{"compound": "Mg2Mn3O8", "space_group": "C2/m", "method": "HSE06 hybrid DFT", "calculated direct band gap [eV]": 3.85}
{"compound": "Pb2Ti3O8", "space_group": "C2/m", "system": "interstitial Cl", "method": "the study of a defect (r2SCAN+rVV10, against HSE06's band edges)", "defect formation energy E_f (E_F at midgap, most favorable chemical potentials) [eV]": 1.84}
{"compound": "chalcopyrite AGS", "space_group": "I-42d", "method": "the study of doping limits (r2SCAN+rVV10, against HSE06's band edges)", "p-type doping limit above the VBM [eV]": -0.14, "depth of the n-type pinning level below the bottom of the conduction band [eV]": 0.72, "larger of the n-type and p-type doping limits [eV]": 0.72}
{"compound": "TlUF6", "space_group": "Fm-3m", "system": "(110) surface", "method": "r2SCAN+rVV10", "remark": "perhaps lowered by a distortion", "E_surf [J/m2]": 0.12}
{"compound": "InAl2As3 (indium aluminum arsenide)", "space_group": "Cc", "system": "(010) slab", "method": "HSE06, as a correction to r2SCAN+rVV10", "ionization potential from the HSE06 hybrid functional [eV]": 5.62, "depth of the HSE06 conduction band minimum below the vacuum level [eV]": 3.56}
{"compound": "Sc4P3Te", "space_group": "P63/mmc", "method": "r2SCAN meta-GGA", "calculated E_g [eV]": 0.00}
{"compound": "Ba-In compound BaIn6", "space_group": "I4/mmm", "method": "r2SCAN meta-GGA", "V/N [Å³ per atom]": 29.5}
{"compound": "Ag2CdGeTe4", "space_group": "I-4", "method": "the study of doping limits (r2SCAN, against HSE06's band edges)", "p-type doping limit above the VBM [eV]": 0.03, "depth of the n-type pinning level below the bottom of the conduction band [eV]": 0.21}
{"compound": "inverse trirutile Cr2WO6", "method": "r2SCAN+rVV10", "V/N [Å³ per atom]": 10.3, "lab value": "volume 10.35 Å³/atom (diffraction)"}
{"compound": "Ta4Ga2N", "space_group": "Pbam", "system": "(120) surface", "method": "r2SCAN meta-GGA", "E_surf [J/m2]": 2.44}
{"compound": "YAgSnSb (yttrium silver tin antimonide)", "space_group": "P4/nmm", "method": "r2SCAN meta-GGA", "V/N [Å³ per atom]": 24.3}
{"compound": "Ce-Mg-Pd compound CeMgPd", "space_group": "P-62m", "method": "r2SCAN+rVV10", "remark": "with most of the surface rearranged", "elongation of the equilibrium crystal shape": 1, "equilibrium crystal shape (ECS) flatness": 1.08, "Wulff-averaged surface energy [J/m2]": 1.167, "E_form (5 nm NP) [eV atom⁻¹]": -0.343}
{"compound": "Ta-Sn compound Ta8Sn", "space_group": "I4/mmm", "method": "r2SCAN meta-GGA", "E_f [eV atom⁻¹]": -0.01}
{"compound": "DyIr2Si2 (dysprosium iridium silicide)", "space_group": "I4/mmm", "system": "(103) slab", "method": "r2SCAN meta-GGA", "E_surf [J/m2]": 1.89}
{"compound": "chalcopyrite InGaSb2", "method": "HSE06 hybrid DFT", "calculated direct band gap [eV]": 0.47, "lab value": "Ga0.5In0.5Sb (alloy, F-43m): band gap 0.43 eV"}
{"compound": "Nb-Al-Sn compound Nb12AlSn3", "space_group": "Pmmm", "method": "r2SCAN meta-GGA", "V/N [Å³ per atom]": 18.4}
{"compound": "La12Y11ScO24(O2)12", "space_group": "Cm", "method": "r2SCAN meta-GGA", "bulk modulus B [GPa]": 141}
{"compound": "Cu(CO)(HSO4)", "space_group": "P2_1/c", "method": "r2SCAN+rVV10", "V/N [Å³ per atom]": 12.6, "lab value": "volume 14.00 Å³/atom (diffraction)"}
{"compound": "ZnAlAsSe", "space_group": "Pmn2_1", "method": "a search for surface states (r2SCAN)", "calculated part of the energy gap E_g taken up by surface states [eV]": 0.01, "calculated extent of occupied surface states into the band gap [eV]": 0.01, "calculated band gap narrowing due to unoccupied surface states [eV]": 0.00}
{"compound": "PtVO4 (platinum vanadium oxide)", "space_group": "I4_1md", "method": "HSE06 (on a learned potential's structures, which DFT didn't relax again where its forces were small, with any size correction from that potential's own relaxations, and in HSE06's lattice)", "copper interstitial migration energy along the most favorable pathway (HSE06) [eV]": 0.25}
{"compound": "ZnMo2O4 (zinc molybdenum oxide)", "space_group": "Fd-3m", "method": "r2SCAN+U", "density ρ [g cm⁻³]": 6.34, "formation energy with respect to competing phases [meV per atom]": -16}
{"compound": "InNb3O9 (indium niobium oxide)", "space_group": "P2_1/m", "method": "HSE06 hybrid DFT", "calculated direct band gap [eV]": 4.13, "calculated E_g^SOC [eV]": 4.03}
{"compound": "Sc3InO6", "space_group": "R-3", "method": "r2SCAN+rVV10", "density ρ [g cm⁻³]": 4.71, "formation energy with respect to competing phases [meV per atom]": 58, "cohesive energy of the solid [eV atom⁻¹]": 6.59}
{"compound": "CeCoSb2", "space_group": "P4/nmm", "method": "r2SCAN meta-GGA", "density ρ [g cm⁻³]": 7.85, "formation energy with respect to competing phases [meV per atom]": 65, "cohesive energy of the solid [eV atom⁻¹]": 4.14, "total DOS at the Fermi energy [per eV per atom]": 1.11}